First-principles data

When PuSi (plutonium monosilicide) (space group F-43m) is calculated with DFT-LDA (remark: not the ground state), the calculated band-gap energy is 0.00 eV. We ran HSE on Cu2In2Pd (space group R-3m) and found that its calculated band-gap energy is 0.00 eV. When anticotunnite dilithium oxide (at 8 GPa) is calculated with GGA-PBEsol, the calculated band-gap energy is 6.50 eV. Experimentally, Li2O (Fm-3m) at ambient pressure has an optical gap of 6.6 eV (optical absorption). We ran r²SCAN on Ir3Pd5 (space group Cmmm) and found that its calculated band-gap energy is 0.00 eV. When GaSiSnY (space group P4/mmm) (on the lattice of YGaSiGe) is calculated with HISS+SOC, the calculated band-gap energy is 0.00 eV. When AgCuF8Ti (space group P3m1) (at 8 GPa) is calculated with GGA-PBEsol, the calculated band-gap energy is 0.00 eV. We ran r²SCAN on BiInPd3Sn (space group R3) and found that its calculated band-gap energy is 0.00 eV. We ran r²SCAN on MgPb2Te4Zn (space group I-4) and found that its calculated band-gap energy is 1.03 eV. We ran RS-DDH on AuBr6Ta (space group R-3) (at 8 GPa) and found that its calculated band-gap energy is 1.22 eV. When AgNi4PdSn8 (space group C2/m) (-2% biaxial strain in the (001) plane) is calculated with DFT-LDA, the calculated band-gap energy is 0.00 eV. When Fe2Pd6V (space group Fmmm) (-3% uniaxial strain along [001], other dimensions held) is calculated with GGA-PBEsol (remark: doubtful), the calculated band-gap energy is 0.00 eV. We ran GGA-PBEsol on As2BiO10Ta (space group Fmm2) (at 8 GPa) and found that its calculated band-gap energy is 0.00 eV. When Zn3SbI3 (space group Pm) is calculated with r²SCAN, the calculated band-gap energy is 1.46 eV. When Ag9Cu (space group P4/m) is calculated with HSE, the calculated band-gap energy is 0.00 eV. When V2O5 (divanadium pentoxide) (space group P-1) is calculated with evGW0@r2SCAN, the calculated band-gap energy is 3.87 eV. As measured, V2O5 (Pmmn) has a band gap of 2.23 eV. When Ti2Se3Te (space group P-6m2) is calculated with HSEsol, the calculated band-gap energy is 0.00 eV. When chalcopyrite CuAlSe2 (space group I-42d) (-0.5% uniaxial strain along [001]) is calculated with HSE, the calculated band-gap energy is 2.30 eV. Measurements on unstrained CuAlSe2 (I-42d) find a band gap of 2.67 eV (direct). When SnTa3 (space group Pm-3n) (+1% biaxial strain in the (110) plane) is calculated with GGA-PBEsol, the calculated band-gap energy is 0.00 eV. In the lab, unstrained SnTa3 (A15, Pm-3n) shows a band gap of 0 eV (a metal, no gap). We ran PBEsol+DMFT on CrIr6Ru2 (space group C2/m) (+1.6% biaxial strain in the (001) plane) and found that its calculated band-gap energy is 0.00 eV. We ran HSE on MnGa2Se4 (space group I-4) (spins 90° spiral) and found that its calculated band-gap energy is 2.54 eV. Measurements on MnGa2Se4 (I-4) find a band gap of 2.5 eV (single crystal, 298 K, optical absorption edge). We ran GGA-PBEsol on KTmSe2 (space group R-3m) and found that its calculated band-gap energy is 0.00 eV. We ran HLE17 on CuAlS2 (copper aluminium disulphide) (space group P42/m) (on the lattice of CuAlSe2) and found that its calculated band-gap energy is 4.01 eV. When unstrained CuAlS2 (chalcopyrite, I-42d) is measured, the band gap is 3.46 eV. When V2GaB (space group P63/mmc) is calculated with HSE, the calculated band-gap energy is 0.00 eV. When NbAg (space group P4/nmm) is calculated with HSE, the calculated band-gap energy is 0.00 eV. When Al2GaP3 (space group P3m1) is calculated with DFT-LDA, the calculated band-gap energy is 1.43 eV. We ran HSE on Cu2MgSiSSe3 (space group Cm) and found that its calculated band-gap energy is 2.24 eV. When Fe2MnZn (space group P4/mmm) is calculated with PBEsol+DMFT, the calculated band-gap energy is 0.00 eV. When Mg2Pb3S3Se2 (space group Imm2) (at 4 GPa) is calculated with r2SCAN+D3(BJ), the calculated band-gap energy is 0.72 eV. When Pd2Sn (space group P63/mmc) is calculated with HSE03, the calculated band-gap energy is 0.00 eV. As measured, Pd2Sn (C37, Pnma) has a band gap of 0 eV (a metal, no gap). We ran HSE06+D3(BJ) on C21H12OS2 (space group P2/c) and found that its calculated band-gap energy is 1.64 eV. When CuNiTi4 (space group P4/mmm) (at 2 GPa) is calculated with rVV10, the calculated band-gap energy is 0.00 eV. We ran MVS on S4Se2VZr2 (space group Cm) and found that its calculated band-gap energy is 0.00 eV.